optB88-vdW gives B2 MgAg a density of states within about 0.2 eV of the Fermi level of 0.283 states/eV per atom and a mean Fermi velocity of 12.73 10⁵ m/s.

PW91 predicts that Li3Au (space group Fm-3m) has an elastic constant C44 of 26.58 GPa and a Poisson's ratio (Hill average) of 0.366.

r2SCAN meta-GGA predicts that tetragonal LuBa2Cu3O6 (space group #123) (-1% biaxial strain in the (110) plane) has a lattice constant a of 3.814 Å, a lattice constant c of 11.81 Å, a density of 7.116 g/cm³, a mean distance to the nearest neighbour of 2.056 Å, a shortest distance from Cu to its first shell of neighbours of 1.792 Å and a longest distance from Cu to its first shell of neighbours of 1.915 Å. In experiments on unstrained LuBa2Cu3O6 (P4/mmm), a = 3.84, c = 11.841 Å (diffraction).

r2SCAN meta-GGA predicts that half-Heusler ScAuSn (space group #216) has a calculated smallest direct gap of 1.469 eV.

DFT (PBEsol) predicts that monoclinic La3Sc2N5 (space group #12) (+1.5% biaxial strain in the (001) plane) has a volume of 15.6 Å³/atom.

MACE-MPA-0+D3(BJ) (machine-learned potential) predicts that tetragonal ordered HfSn0.5Si0.5O4 (space group #119) (remark: without LO-TO splitting) has a highest zone-center phonon frequency of 934 cm-1.

LAK predicts that hexagonal Pt4GeV (space group #187) has a net magnetic moment of 0.30 μB/atom.

DFT (PBEsol) predicts that rhombohedral Ag3AsO3 (space group #161) (remark: doubtful) has a formation energy of -0.57 eV/atom.

HSE06@PBE predicts that stishovite (silica) has a calculated band gap of 7.31 eV. Measurements on it find an optical gap of 8.75 eV (single crystal, 290 K, optical absorption threshold).

PBE+D3(BJ) predicts that monoclinic ordered GeS0.25Se1.75 (space group #5) (+1% biaxial strain in the (010) plane) has a hole mass (harmonic mean over directions) of 0.509 m_e.

DFT (PBE) gives orthorhombic Co5Pd3Si2Ge2 (space group #25) (at 4.5 GPa) a lattice constant a of 3.955 Å, a lattice constant b of 5.210 Å, a lattice constant c of 7.186 Å, a density of 9.143 g/cm³ and a mean distance to the nearest neighbour of 2.359 Å.

DFT (PBEsol) predicts that B2 AuCd (space group Pm-3m) has a bulk modulus of 116 GPa.

DFT (PBEsol) gives trigonal Ba2SrSi6 (space group #164) (-0.75% biaxial strain in the (10-10) plane) a lattice constant c of 15.32 Å, a density of 4.118 g/cm³, a mean distance to the nearest neighbour of 2.674 Å, a shortest distance from Sr to its first shell of neighbours of 3.134 Å, a longest distance from Sr to its first shell of neighbours of 3.141 Å and a strain normal to the (10-10) plane of 0.514 %.

DFT (PBEsol) gives orthorhombic ordered In0.75Ga0.25Se (space group #65) (+3% uniaxial strain along [001]) (remark: doubtful) an energy relative to the unstrained cell of 3.137 meV/atom.

GFN1-xTB (tight binding) gives h-boron nitride (space group #194) (+1% uniaxial strain along [1-100]) (remark: without LO-TO splitting) a highest zone-center phonon frequency of 1241 cm-1. In experiments on unstrained BN (hexagonal, AA' stacking, P63/mmc), the highest zone-centre phonon is 1366 cm⁻¹ (Raman spectroscopy).

HSE06@PBE predicts that rhombohedral ordered AlIn0.5Ga0.5O3 (space group #146) has a calculated band gap of 4.78 eV.